Within PET-OMat-S (machine-learned potential), a neutral Tl vacancy in Ni2TlS2 [I4/mmm] (25-atom cell, from the pure elements) is found to have a formation energy of 0.22 eV.
The (11-20) facet of ordered PbS0.6Se0.2Te0.2 [#160] (4.3 Å thick film) was studied in PBEsol, where its theoretical band gap equals 1.54 eV.
Within PBEsol, Ga_Sn in ordered Si0.5Ge0.25Sn0.25 [#160] (1 of 7 replaced) is found to have a theoretical gap between filled and empty levels of 0.000 eV.
Within PET-OMat-S+D3(BJ) (machine-learned potential), the (11-20) facet of LaGdO3 [#156] (7.6 Å thick film) is found to have a surface energy of 1.34 J/m².
Within PBEsol, Sb_Hg (next to 3 S and 1 Se) in ordered Cd0.5Hg0.5S0.75Se0.25 [#160] (1 of 8 replaced) is found to have a theoretical gap between filled and empty levels of 0.000 eV.
Sn2SbCl [#166] was studied in PBEsol, where its lattice constant a equals 4.424 Å and its lattice constant c equals 20.45 Å.
In the lab, unstrained OsAs2 (Pnnm) shows a band gap of 0.9 eV (powder, 300 K, optical reflectance). omeiite (OsAs2) (ε_biaxial = +0.5%, strain plane (010)) was studied in PW91, where its theoretical widest gap near the Fermi level equals 0.657 eV and its theoretical gap between filled and empty levels equals 0.657 eV.
Within SevenNet-0 (machine-learned potential), V_O (q = 0) in Ir2MgO4 [#227] (28-atom supercell, elemental reference states) is found to have a formation energy of 0.54 eV.
The (1 0 0) facet of Ru2YSi2 [#139] (8.3 Å thick film) was studied in r2SCAN, where its work function equals 4.45 eV.
The (1 0 0) facet of ε-SnCu3 [#59] (8.5 Å thick film) was studied in LDA, where its work function equals 4.78 eV.
The (0 1 0) facet of AlH3 (aluminum trihydride) [#58] (11.0 Å thick film) was studied in SCAN (remark: doubtful: it includes the strain energy of another functional's geometry), where its surface energy equals 0.56 J/m².
Experiment gives GaP (F-43m) a = 5.449 Å (zincblende, 298 K). cubic gallium monophosphide was studied in PBE, where its lattice constant a equals 5.501 Å.